Calculated properties

NiSi2 in Fm-3m; SevenNet-l3i5 (machine-learned potential); lowest optical phonon at the zone centre (negative if imaginary): 262.8 cm⁻¹
AlB2-type magnesium diboride in P6/mmm, no. 191; DFT-PBEsol; energy of formation: -0.14 eV per atom [experimental value: formation enthalpy -51.5 kJ/mol (calorimetry)]
Ca3NiRhO6 in R-3c, no. 167; DFT (r2SCAN); calculated gap between filled and empty bands at the mesh's k-points, which can be wider than the band gap (0 if under 0.1 eV): 0.00 eV
InGa3N4 in P3m1, no. 156; DFT (r2SCAN); mean electron mass: 0.14 electron masses